Simulation summary

r2SCAN meta-GGA run on KGdTe2 [R-3m] finished: volume = 36 Å³ per atom; vs measured: volume 35.66 Å³/atom (diffraction)
vdW-DF-cx run on TaNbSe [P4/nmm] finished: volume = 18 Å³ per atom
r2SCANh run on Rb2VO3 [Cmce] finished: volume = 19 Å³ per atom
r2SCAN meta-GGA run on CaRh2 [Fd-3m] finished: volume = 18 Å³ per atom
rev-vdW-DF2 run on BiSb3Te6 [R3m] finished: volume = 33 Å³ per atom
r2SCAN meta-GGA run on SrCuGe [P-6m2] finished: volume = 23 Å³ per atom
r2SCAN meta-GGA run on La5Pd5Cu2 [C2/m] finished: volume = 24 Å³ per atom
r2SCAN meta-GGA run on Ti3Co5B2 [P4/mbm] finished: volume = 11 Å³ per atom; vs measured: volume 10.95 Å³/atom (diffraction)
r2SCAN meta-GGA run on ZrS (zirconium monosulfide) [P4/nmm] finished: volume = 18 Å³ per atom; vs measured: volume 19.88 Å³/atom (diffraction)
r2SCAN meta-GGA run on Y2In2S [R-3m] finished: volume = 27 Å³ per atom
r2SCAN+D4 run on Bi(HSeO3)(SeO3) [Cc] finished: volume = 14 Å³ per atom
r2SCAN+U run on Ti2VO5 [Cmcm] finished: volume = 12 Å³ per atom
vdW-DF-cx run on hcp Zn [P63/mmc] finished: volume = 14 Å³ per atom; vs measured: volume 15.21 Å³/atom (diffraction)
r2SCAN+D4 run on Bi10Se3 [R-3m] finished: volume = 33 Å³ per atom
rev-vdW-DF2 run on ZrSeBr [Pmmn] finished: volume = 25 Å³ per atom
r2SCAN+rVV10 run on SmTmO3 [Pnma] finished: volume = 14 Å³ per atom
r2SCAN meta-GGA run on NiCo3O6 [P2/m] finished: volume = 9 Å³ per atom
GGA-PBEsol run on Ag7Sn [P-6m2] finished: volume = 17 Å³ per atom
r2SCAN+rVV10 run on NdBiAl2O6 [R3] finished: volume = 11 Å³ per atom
r2SCAN meta-GGA run on Sr3RhN3 [P6_3/m] finished: volume = 19 Å³ per atom
HSE06 hybrid DFT run on Nd2PbO [P4/nmm] finished: volume = 25 Å³ per atom
HSE06 hybrid DFT run on CaLa2O4 [Cmce] finished: volume = 17 Å³ per atom
r2SCAN meta-GGA run on Hf6NiSb2 [P-62m] finished: volume = 20 Å³ per atom
r2SCAN+U run on BaFe(PO4)2 [C2/m] finished: volume = 13 Å³ per atom